PW91 gives GaAuMn6C2 (P4/mmm) (+1% biaxial (100) strain at constant perpendicular cell length) a net magnetic moment μ of 1.51 μ_B/atom.
In experiments on unstrained CdTeMoO6 (tetragonal, P-421m), the band gap is 3.59 eV. HSE06@PBE predicts that CdTeMoO6 (P-421m) (under biaxial strain of -4.5% in the (001) plane) has a calculated bandgap of 4.25 eV.
PET-OMAD-S (machine-learned potential) gives TaNbO5 (P21/m) a cell volume per atom of 13.8 A^3/atom.
PBE+D3(BJ) gives SnPbPAs (R3m) (at the lattice parameters of PbSnPSb) a wavenumber of the lowest-lying optical phonon at the Brillouin zone centre (negative if imaginary) of 35.72 1/cm.
r²SCAN gives PbCdO2 (P21/m) (remark: doubtful: it includes the strain energy of another functional's geometry) a ΔH_f of -1.11 eV/atom.
DFT-LDA gives Ge2Al2Se5 (P-3m1) a C44 of 13.00 GPa and a polycrystalline Poisson's ratio ν (Hill average) of 0.292.
mBJ predicts that Hf2LaKO6 (Pmm2) (remark: doubtful) has a conduction-band effective mass of 7.94 m0.
In the lab, unstrained Cu2O (Pn-3m) shows a volume of 12.96 Å³/atom (diffraction). GGA-PBE predicts that cuprite Cu2O (uniaxial [001] strain of -0.75%) has a cell volume per atom of 13.4 A^3/atom.
As measured, Au (Fm-3m) at ambient pressure has a volume of 16.96 Å³/atom (diffraction). r²SCAN gives Au (Fm-3m) (pressure: 5 GPa) a cell volume per atom of 17.1 A^3/atom.
PET-MAD-S 1.6 (machine-learned potential) gives PdPtTe4 (P2/m) a ΔH_f of -0.40 eV/atom.
DFT-LDA gives Zr2Si3C5 (R3m) a calculated direct gap E_g,dir of 0.265 eV.
PET-MAD-S 1.6 (machine-learned potential) predicts that Hf3LaBaLiO9 (P3m1) has a cell volume per atom of 14.1 A^3/atom.
GGA-PBE predicts that ZnCdSSe (R3m) has a cell volume per atom of 24.8 A^3/atom.
SevenNet-0 (machine-learned potential) predicts that GaScCu2O4 (P-3m1) has a bulk modulus K of 136 GPa.
PET-OMat-S+D3(BJ) (machine-learned potential) gives Hg6ZnMgSeSTe6 (R3m) (under biaxial strain of -1.5% in the (0001) plane) a strain-induced change in total energy of 3.430 meV/atom and a direction-averaged in-plane stress σ_ip (positive for tension) of -1.181 GPa.
PET-OMat-S (machine-learned potential) gives Al2CuCo (P4/mmm) a wavenumber of the lowest-lying optical phonon at the Brillouin zone centre (negative if imaginary) of 148.5 1/cm.